DFT results

Within GGA-PBEsol, monoclinic BiTaO4 (Cm, monoclinic) is found to have a static dielectric constant ε0 of 22.3. Experimentally, BiTaO4 (phase not stated) has a static permittivity of 43.5 (ceramic, microwave frequency). Within r²SCAN, B3 MgTe ([001]–[110] shear strain: +4.5%) is found to have a static dielectric constant ε0 of 7.3. In experiments on unstrained MgTe (β, wurtzite, P63mc), the static permittivity is 6.1. Within r²SCAN, orthorhombic CaZn4Se4Te (Imm2, orthorhombic) ([100]–[010] shear strain: +3%) is found to have a static dielectric constant ε0 of 9.7. Within GGA-PBEsol, cubic BaSiF6 (Fm-3m, cubic) (+1.5% isotropic strain within the (001) plane) is found to have a static dielectric constant ε0 of 5.2. monoclinic Cs4AuCuAs2 (C2/m, monoclinic) (uniaxial strain ε = +0.75% along [100]) was studied in GGA-PBEsol (remark: doubtful), where its static dielectric constant ε0 equals 14.1. Within GGA-PBEsol, cubic SrY2O4 (Fd-3m, cubic) is found to have a static dielectric constant ε0 of 13.8. Experiment gives SrY2O4 (Pnma) a static permittivity of 15.4 (polycrystal, microwave measurement at 11 GHz). Within N12, tetragonal Na2MgSiSe4 (I-42m, tetragonal) (lattice parameters set to Na2CdSiSe4 values) is found to have a static dielectric constant ε0 of 13.5. rhombohedral ordered Mg0.6Zn0.4S0.6Se0.4 (R3m, rhombohedral) was studied in r²SCAN, where its static dielectric constant ε0 equals 7.5. BaSrZnTeO6 (F-43m) was studied in LDA+U (remark: doubtful), where its static dielectric constant ε0 equals 24.2. rhombohedral CaAl2SnO6 (R3, rhombohedral) was studied in GGA-PBEsol, where its static dielectric constant ε0 equals 12.7. rhombohedral YGaF6 (R-3, rhombohedral) was studied in r²SCAN, where its static dielectric constant ε0 equals 6.2. Within GGA-PBEsol, tetragonal ordered MgS0.25Se0.5Te0.25 (P-4m2, tetragonal) is found to have a static dielectric constant ε0 of 7.5.